Calculated properties

Calculations on trigonal PbGe2Se2Te (P3m1) with r2SCAN0 yield a volume per atom of 27.1 Å^3/atom.
Calculations on Na6Bi2SC4O16 (Fd-3) with MACE-MPA-0 (machine-learned potential) yield a volume per atom of 13.3 Å^3/atom.
With r²SCAN, we obtain for tetragonal Al4Ni3Ag (P-4m2) a volume per atom of 13.2 Å^3/atom.
With rev-vdW-DF2, we obtain for tetragonal MgSn5O6 (P4mm) (at 3 GPa) a volume per atom of 16.3 Å^3/atom.
Calculations on monoclinic Mg2CuF8 (C2/m) with GGA-PBEsol yield a volume per atom of 11.0 Å^3/atom.
With GGA-PBEsol, we obtain for HfTi5C4 (P3m1) (at 16 GPa) a volume per atom of 11.4 Å^3/atom.
Experiment gives K2MoO4 (C2/m) a volume of 18.21 Å³/atom (diffraction). Calculations on cubic K2MoO4 (Fd-3m) with PET-OMAD-S (machine-learned potential) yield a volume per atom of 17.3 Å^3/atom.
Calculations on ZrPt2S3Se3 (P3m1) with r2SCAN+D3(BJ) yield a volume per atom of 21.0 Å^3/atom.